{"compound": "ordered Ga1.5Al0.5O3", "space_group": "Cm", "system": "[010] axis strained uniaxially by -3.6%", "method": "GFN1-xTB (tight binding)", "energy difference ΔE with respect to the unstrained lattice [meV atom⁻¹]": 7.401, "longitudinal stress in uniaxial tension (+) or compression (−) [GPa]": -6.114}
{"compound": "galena (PbS)", "space_group": "Fm-3m", "method": "MS2", "shear modulus (VRH average) [GPa]": 33.06, "Hill-averaged Young's modulus [GPa]": 84.14, "C11 [GPa]": 150.7, "C12 [GPa]": 17.18, "C44 [GPa]": 19.79, "measured": "shear modulus = 32.6 GPa (galena), Young's modulus = 68.95 GPa (polycrystal, resonant ultrasound spectroscopy), C11 = 126.1 GPa (rock salt, 300 K), C12 = 29.8 GPa (300 K), C44 = 23 GPa (300 K)"}
{"compound": "ordered Ni3Ga0.5Al0.5", "space_group": "P4/mmm", "system": "(001)-plane biaxial strain: -1%", "method": "PET-OMat-S (machine-learned potential)", "energy difference ΔE with respect to the unstrained lattice [meV atom⁻¹]": 1.484, "mean in-plane stress (negative in compression) [GPa]": -2.162}
{"compound": "Sb", "space_group": "Pm-3m", "method": "PBE", "average volume per atom [Å3/atom]": 30.8, "measured": "volume = 31.55 Å³/atom (diffraction)"}
{"compound": "Ti3VSi2Ge2", "space_group": "Pmmm", "system": "+0.8% biaxial strain in the (001) plane", "method": "PBE", "theoretical band gap [eV]": 0.00}
{"compound": "Al1 Hf2 O7 Sc1", "space_group": "C2", "method": "r2SCAN", "theoretical min. direct gap [eV]": 4.591}
{"compound": "TiWMoAl", "space_group": "F-43m", "method": "PBE", "density of states N(E) averaged over approximately E_F ± 0.2 eV [states/eV per atom]": 1.068, "Fermi velocity averaged over the Fermi surface [10⁵ m/s]": 2.410, "isotropically averaged Drude plasma energy [eV]": 3.544, "bulk resistivity × MFP, directional mean [10⁻¹⁶ Ω m²]": 12.11}
{"compound": "double perovskite Ba2CoMoO6", "system": "10 GPa", "method": "SCAN", "net magnetic moment μ [μB per atom]": 0.30}
{"compound": "half-Heusler MnPtSn", "system": "3 GPa", "method": "MACE-MPA-0 (machine-learned potential)", "average volume per atom [Å3/atom]": 19.9, "measured": "MnPtSn (F-43m) at ambient pressure: volume = 20.47 Å³/atom (diffraction)"}
{"compound": "ZnSiN2", "space_group": "P3m1", "method": "AM05", "average volume per atom [Å3/atom]": 10.5}
{"compound": "Mo4SSe4Te3", "space_group": "Pm", "method": "r2SCAN", "remark": "doubtful: it includes the strain energy of another functional's geometry", "formation energy [eV/atom]": -0.58}
{"compound": "Mo1 S4 Sn1", "space_group": "P-6m2", "method": "LDA", "remark": "doubtful: the gap is so narrow that the bands may be crossed or inverted", "theoretical band gap [eV]": 0.03}
{"compound": "Hg1 Mn1", "space_group": "P4/mmm", "system": "using the PtMn cell parameters", "method": "PBEsol", "average nearest-neighbor distance [angstrom]": 2.679, "avg. NN distance at the Hg site (12 neighbors) [angstrom]": 2.700}
{"compound": "Br4 Cd3 Cl2", "space_group": "P-1", "system": "(100)-plane biaxial strain: -2.4%", "method": "LDA", "theoretical band gap [eV]": 2.67}
{"compound": "SrZrO3 (strontium zirconate)", "space_group": "P4mm", "system": "6 GPa", "method": "rigid-ion Morse (force field)", "remark": "doubtful", "average volume per atom [Å3/atom]": 14.0, "measured": "SrZrO3 (Pnma) at ambient pressure: volume = 13.79 Å³/atom (diffraction)"}
{"compound": "SiC", "space_group": "I-4m2", "method": "r2SCAN", "density of states N(E) averaged over approximately E_F ± 0.2 eV [states/eV per atom]": 0.222}